DFT results

Formula  Symmetry  Functional  Remark  Result  expt.
monoclinic CsGaTe2  C2, monoclinic  PET-OMAD-S (machine-learned potential)  -  cell volume per atom 45 Å3/atom  CsGaTe2 (C2/c): volume = 38.40 Å³/atom (diffraction)
monoclinic GaTe  C2/m, monoclinic  HSE06+D3(BJ)  without LO-TO splitting  highest-frequency Γ mode without LO–TO splitting 294 cm⁻¹  highest zone-centre phonon = 283.8 cm⁻¹ (monoclinic, angle-resolved polarized Raman)